Computed values

When orthorhombic BaSb2O6 in #55 is calculated with PBEsol, the static dielectric constant is 15.
We ran r2SCAN on NiB in Cmcm and found that its polycrystalline shear wave velocity is 4.070 km s⁻¹ and its Debye temperature from elastic wave velocities is 680.4 K.
We ran r2SCAN on ScRhFeCd in F-43m (remark: doubtful: the run may have ended in a false, metastable or unconverged electronic or spin state; without LO-TO splitting) and found that its highest-frequency Γ mode without LO–TO splitting is 237 cm^-1.
When cubic NbMnFeSn in #216 is calculated with PET-OMat-S (machine-learned potential), the shear modulus (VRH average) is 95.23 GPa, the polycrystalline Young's modulus (Hill) is 246.1 GPa, the elastic modulus C11 is 323.4 GPa, the elastic modulus C12 is 134.6 GPa, the elastic modulus C44 is 95.75 GPa and the Poisson's ratio (Hill) is 0.292.
When tetragonal YInSc2Te2 in #99 (+0.8% biaxial strain in the (001) plane) is calculated with r2SCAN, the out-of-plane strain ε⊥ for the (001) orientation is -0.669 %.
We ran r2SCAN on trigonal CaMg5As4 in #164 (-4.5% biaxial strain in the (10-10) plane) (remark: without LO-TO splitting) and found that its highest-frequency Γ mode without LO–TO splitting is 312 cm^-1.
When tetragonal TiZn2Si in #123 (+1% biaxial strain in the (001) plane) is calculated with HSEsol, the theoretical bandgap energy is 0.0 eV.
When scheelite-type SrMoO4 in I41/a is calculated with HSE06, the theoretical bandgap energy is 5.2 eV.
In the lab, Fe2O3 (R-3c) shows a band gap of 2.03 eV (hematite (alpha), powder, UV-vis diffuse reflectance). We ran LAK on Fe2O3 in R-3c (remark: doubtful: the result may owe much to the strain of another method's geometry) and found that its theoretical bandgap energy is 0.0 eV.
We ran HSE06 on rhombohedral CaLa2VO6 in #148 and found that its theoretical bandgap energy is 2.8 eV.
We ran HLE16 on rhombohedral KIF6 in #148 and found that its average high-frequency dielectric constant is 2.153, its long-wavelength refractive index n∞ averaged over polarisation directions is 1.467 and its double refraction (ne − no) is 0.031.
Measurements on CaTiO3 (Pnma) find a shear modulus of 106 GPa (ultrasonic interferometry). We ran PBEsol on rhombohedral CaTiO3 in #148 and found that its shear modulus (VRH average) is 63.16 GPa, its polycrystalline Young's modulus (Hill) is 165.8 GPa, its elastic modulus C11 is 274.1 GPa, its elastic modulus C12 is 133.9 GPa, its elastic modulus C13 is 83.16 GPa and its elastic modulus C33 is 206.7 GPa.
We ran PET-OMAD-S+D3(BJ) (machine-learned potential) on monoclinic CdSbCl in #11 and found that its Poisson's ratio (Hill) is 0.310.
When monoclinic ordered Ba0.25Sr0.75LiSb in #12 is calculated with PBEsol (remark: without LO-TO splitting), the highest-frequency Γ mode without LO–TO splitting is 380 cm^-1.
We ran PET-OMat-S (machine-learned potential) on monoclinic K4H2ClBr in #10 (+1.5% biaxial strain in the (001) plane) and found that its minimum optical phonon frequency ω_min at the Γ point (imaginary modes negative) is 52.59 cm^-1.
When trigonal VWCN in #156 is calculated with PET-OMat-S (machine-learned potential), the atomic volume is 10 Å³ per atom.
When monoclinic ordered In0.25Al0.5Ga0.25As0.5Sb0.5 in #6 (-1.5% biaxial strain in the (010) plane) is calculated with MS0, the strain energy per atom is 7.287 meV atom⁻¹ and the average in-plane stress (tensile positive) is -1.987 GPa.
When In4Al2PAs5 in P3m1 is calculated with HSE06, the CBM effective mass is 0.08 mₑ.
When orthorhombic Ca2ZnAsSb in #36 is calculated with SevenNet-0 (machine-learned potential) (remark: without LO-TO splitting), the highest-frequency Γ mode without LO–TO splitting is 192 cm^-1.
When delafossite AgInO2 in R-3m is calculated with PBEsol, the ΔHf is -1.1 eV per atom.
When Pt5In in P-62m (-1.6% biaxial strain in the (0001) plane) is calculated with mBEEF, the DOS within ~0.2 eV of EF is 1.032 states/eV per atom, the strain energy per atom is 8.304 meV atom⁻¹ and the average in-plane stress (tensile positive) is -5.472 GPa.
When triclinic SnWS4 in #1 is calculated with vdW-DF-C09, the atomic volume is 20 Å³ per atom.
When tetragonal Zr4CN3 in #139 is calculated with PET-OMat-S (machine-learned potential), the atomic volume is 12 Å³ per atom.
When tetragonal Ni6GeAs in #123 is calculated with rev-vdW-DF2, the ΔHf is -0.2 eV per atom.
We ran HSE06 on monoclinic CaMn2As2 in #11 (remark: doubtful: it relaxed to a cell whose proportions differ from the given one's by over 8%) and found that its ΔHf is -0.8 eV per atom.
When Ag8SF6 in R-3 is calculated with r²SCANh+SOC, the theoretical smallest direct gap is 1.115 eV.
When tetragonal BaMgPt2Zn in #119 is calculated with r2SCAN, the out-of-plane (c-axis) ρλ product is 20.63 10⁻¹⁶ Ω m².
We ran PBEsol on FeAsTe in P21/c (-1% uniaxial strain along [010]) and found that its strain energy per atom is 1.654 meV atom⁻¹ and its uniaxial normal stress (compression negative) is -3.063 GPa.
Experiment gives unstrained AgCl (Fm-3m) a smallest direct gap of 5.15 eV. When rock-salt AgCl in Fm-3m (-1.6% uniaxial strain along [111]) is calculated with PBEsol+D3, the theoretical smallest direct gap is 2.818 eV.
When monoclinic C2HgN2S2 in #14 (on the lattice of C2HgN2Se2) is calculated with HSE06+D3, the average nearest-neighbour interatomic distance is 1.480 Å and the mean radius of the first coordination shell around the sulfur site is 1.663 Å.
We ran r2SCAN on tetragonal SrPt2GaAl in #119 and found that its DOS within ~0.2 eV of EF is 0.438 states/eV per atom, its polarization-averaged intraband plasma energy is 5.882 eV, its ħω_p,ab is 6.516 eV, its free-carrier plasma energy in the c direction is 4.344 eV, its direction-averaged ρλ is 11.37 10⁻¹⁶ Ω m² and its basal-plane ρλ is 9.100 10⁻¹⁶ Ω m².
We ran PBEsol+DMFT on cubic PdSiTe in #216 and found that its maximum dynamically screened moment of a d shell in the paramagnetic state is 0.000 Bohr magnetons, its maximum equal-time d-shell moment is 0.748 Bohr magnetons and its mass enhancement m*/m is 1.012.